Within r2SCAN, orthorhombic TaW2 (No. 69) (biaxial ε∥ = +1.5%, (001) plane) is found to have a volume of 16.7 Å³/atom.
Within PET-OMat-S (machine-learned potential), hexagonal TaNbC2 (No. 187) is found to have a volume of 11.3 Å³/atom.
Within LDA, cubic NbN (No. 225) is found to have a volume of 10.2 Å³/atom. Experiment gives NbN (Fm-3m) a volume of 10.57 Å³/atom (diffraction).
monoclinic Fe3Ni2 (No. 12) (biaxial ε∥ = +2.4%, (100) plane) was studied in EAM (force field), where its volume equals 11.4 Å³/atom.
Within SevenNet-l3i5 (machine-learned potential), thortveitite-type Sc2Si2O7 (biaxial ε∥ = -1%, (001) plane) is found to have a volume of 11.7 Å³/atom. Measurements on unstrained Sc2Si2O7 (C2/m) find a volume of 11.47 Å³/atom (diffraction).
orthorhombic AlBN2 (No. 59) was studied in rev-vdW-DF2, where its volume equals 9.5 Å³/atom.
Within PBEsol, rhombohedral Tl3AsO3 (No. 160) is found to have a volume of 20.0 Å³/atom.
tetragonal Cd2ZnTe3 (No. 119) was studied in Stillinger-Weber (force field), where its volume equals 32.0 Å³/atom.
Within PBEsol, tetragonal Sr2HfSnO6 (No. 87) (biaxial ε∥ = +1.5%, (001) plane) is found to have a volume of 13.6 Å³/atom.
Within PET-OMat-S (machine-learned potential), Nb2PtPdSi2 (Pmn21) (+3% biaxial strain in the (001) plane) is found to have a volume of 15.9 Å³/atom.
monoclinic PbFePO5 (No. 12) was studied in PBE+U, where its volume equals 13.1 Å³/atom.
cubic NaPb2ReO6 (No. 225) was studied in SevenNet-l3i5 (machine-learned potential), where its volume equals 14.1 Å³/atom.
Within PBE, tetragonal MnZn3 (No. 123) (biaxial ε∥ = -0.8%, (001) plane) is found to have a volume of 13.7 Å³/atom. Experimentally, unstrained MnZn3 (Pm-3m) has a volume of 14.38 Å³/atom (diffraction).
rhombohedral BiTe3 (No. 160) was studied in PBEsol, where its volume equals 31.3 Å³/atom.
Within PBE, tetragonal Na2TaNbO6 (No. 123) (biaxial ε∥ = -1%, (001) plane) is found to have a volume of 12.4 Å³/atom.
Within Tersoff (force field), orthorhombic GeSi3 (No. 42) (biaxial ε∥ = +2%, (100) plane) is found to have a volume of 22.6 Å³/atom.
Within PET-MAD-S 1.6+D3(BJ) (machine-learned potential), monoclinic Y3Sc2InN6 (No. 6) is found to have a volume of 13.1 Å³/atom.
Within PET-OMat-S (machine-learned potential), hexagonal SrZrSe3 (No. 194) (under 0.5 GPa pressure) is found to have a volume of 27.4 Å³/atom.
hexagonal CdSc2SnO6 (No. 187) (under 9 GPa pressure) was studied in MACE-MPA-0 (machine-learned potential), where its volume equals 12.7 Å³/atom.
Within PBEsol, orthorhombic Al4PAs3 (No. 38) is found to have a volume of 22.2 Å³/atom.
Within GFN1-xTB (tight binding), monoclinic Ga2AlPAs2 (No. 6) (biaxial ε∥ = +2%, (001) plane) is found to have a volume of 23.4 Å³/atom.
rhombohedral Ta5Nb3C8 (No. 166) was studied in PBEsol, where its volume equals 11.0 Å³/atom.
Within LDA, Sn5C4Ge (R3m) (at 20 GPa) is found to have a volume of 15.0 Å³/atom.
Zn3InGaO6 (R3m) (+1% uniaxial strain along [0001]) was studied in MACE-MPA-0 (machine-learned potential), where its volume equals 12.4 Å³/atom.